DFT results

compound & symmetry & system & experiment & theory & remark & result \\
\hline
La2MnCoSi2 & P-4m2, #115 & - & - & DFT (PBE) & - & density of electronic states g(E) within roughly 0.2 eV on either side of the Fermi level 0.904 states/eV per atom; spin polarization around the Fermi energy -38.28 %; maximum spin magnetic moment on a single atom 1.020 Bohr magnetons \\
B2 AlRu & Pm-3m & -3% uniaxial strain along [111], other dimensions held & - & SevenNet-l3i5 (machine-learned potential) & - & total energy per atom referenced to zero strain 12.09 meV/atom; σ_uniaxial (tensile > 0) -10.19 GPa \\
PdCuSn8 & C222, #21 & uniaxially strained by +1.2% along [100] & - & PBE+SOC & - & density of electronic states g(E) within roughly 0.2 eV on either side of the Fermi level 0.411 states/eV per atom \\
MoSeTe & P-6m2, #187 & biaxially strained by -1% in the (0001) plane & - & rev-vdW-DF2 & - & atomic volume 22.5 Å³/atom \\
PbZnSe2 & P3m1 & at 4 GPa & - & r2SCAN meta-GGA & - & calculated bandgap 0.57 eV \\
SrHfBi2Sb4 & P4/mmm, #123 & - & - & DFT (PBE) & - & atomic volume 28.8 Å³/atom \\
ordered Cd0.5Hg0.5S0.5Se0.5 & Pmm2, #25 & biaxially strained by +1.2% in the (001) plane & - & Stillinger-Weber (force field) & - & total energy per atom referenced to zero strain 2.032 meV/atom; mean in-plane stress σ∥ (positive = tensile) 1.018 GPa \\
Cd3Zn5S5Se3 & Cm & +1.6% uniaxial strain along [010] & - & DFT (PBE) & - & conduction-band effective mass 0.12 m₀ \\
YTiFe11C & Imm2 & - & - & DFT (PBE) & - & atomic volume 12.5 Å³/atom \\
RbFeNb2O7 & Pmc21 & - & - & PBE+U & - & ΔEf -2.58 eV/atom \\
Mg5ZnO6 & C2/m, #12 & +2.4% biaxial strain in (001), no Poisson relaxation & - & DFT (PBEsol) & doubtful & reciprocal of the direction-averaged inverse hole effective mass 2.086 m₀ \\
ceria (cerium(IV) oxide) & Fm-3m, #225 & biaxially strained by +0.5% in the (001) plane & unstrained CeO2 (cubic fluorite, Fm-3m): smallest direct gap 3.27 eV (powder, UV-vis absorption) & HSE06 hybrid DFT & - & calculated minimum direct energy gap 3.703 eV \\
trigonal Te & P3121 & - & volume 33.77 Å³/atom (diffraction) & PBEsol+D3 & - & atomic volume 31.5 Å³/atom \\
KInClBr & P4mm, #99 & keeping the TlInClBr lattice & - & DFT (PBE) & - & calculated bandgap 2.47 eV \\
Ba2TiSnO6 & P4/mmm & - & - & revPBE & - & calculated bandgap 1.93 eV \\
3C-carborundum & - & uniaxially strained by -2.4% along [001] & - & RPBE & - & lowest ω_opt(Γ) (< 0 if imaginary) 773.6 cm-1 \\
SnSi3C2Ge2 & Pmm2 & +3% biaxial strain in the (001) plane & - & DFT-LDA & - & density of electronic states g(E) within roughly 0.2 eV on either side of the Fermi level 0.243 states/eV per atom \\
WZr2SnSe8 & Pm, #6 & 4 GPa & - & DFT-LDA & - & density of electronic states g(E) within roughly 0.4 eV on either side of the Fermi level 0.344 states/eV per atom \\
CsRe2P2 & I4/mmm, #139 & - & - & DFT (PBEsol) & - & density of electronic states g(E) within roughly 0.2 eV on either side of the Fermi level 0.722 states/eV per atom; elastic modulus C11 110.9 GPa; elastic modulus C12 137.2 GPa; elastic modulus C13 31.73 GPa; elastic modulus C33 73.62 GPa; elastic modulus C44 31.40 GPa \\
CuScW2O8 & P2, #3 & - & - & MACE-MPA-0 (machine-learned potential) & without LO-TO splitting & top zone-centre optical mode 803 cm-1 \\
wurtzite magnesium telluride & - & 2 GPa & MgTe (β, wurtzite, P63mc) at ambient pressure: band gap 3.49 eV (direct) & GW (G0W0 from PBE) & - & calculated bandgap 3.97 eV \\
TaVWN3 & Amm2, #38 & uniaxially strained by -1.2% along [001] & - & r2SCAN meta-GGA & - & unit-cell edge length a 2.813 angstrom; lattice parameter b 2.872 angstrom; lattice constant c 14.62 angstrom; density 12.87 g cm⁻³; average nearest-neighbour interatomic distance 2.142 angstrom; shortest bond length from Ta to its first coordination sphere 2.147 angstrom \\
PbSnAs2 & R3m & at 2 GPa & - & PBE+D3(BJ) & - & atomic volume 31.2 Å³/atom \\
YCI & - & two-dimensional structure, under an in-plane biaxial strain of -1.2% & - & revPBE & - & E_vac − EF 4.23 eV \\